Calculated properties

hexagonal Sc6RuSe2 (P-62m) was studied in SCAN, where its density of states within about 0.2 eV of the Fermi level equals 0.919 states/eV per atom.

rhombohedral AgCu (R-3m) (under uniaxial strain of +1.5% in the [0001] direction, other dimensions fixed) was studied in DFT (LDA), where its density of states within about 0.2 eV of the Fermi level equals 0.291 states/eV per atom and its mean Fermi velocity equals 12.12 10⁵ m/s.

Within optB88-vdW, Ba2IrO4 (P2/m) is found to have a density of states within about 0.2 eV of the Fermi level of 0.563 states/eV per atom, a spin polarisation near the Fermi level of -61.50 % and a largest spin moment on one atom of 0.507 μB. In the lab, Ba2IrO4 (I4/mmm) shows an ordered moment of 0.34 μB (for Ir, muon spin rotation).

Within DFT-PBEsol, tetragonal MgZr4Co5 (P4/mmm) (remark: doubtful) is found to have a density of states within about 0.2 eV of the Fermi level of 0.831 states/eV per atom and a largest spin moment on one atom of 0.884 μB.